1. Pb2ScNbO6 in R-3: HSE computed electronic band gap 3.6 eV [lab value: Pb2ScNbO6 (alloy, Pm-3m): band gap 3.2 eV (optical absorption edge)]
2. barium zincate in Cmcm: HSE computed electronic band gap 3.9 eV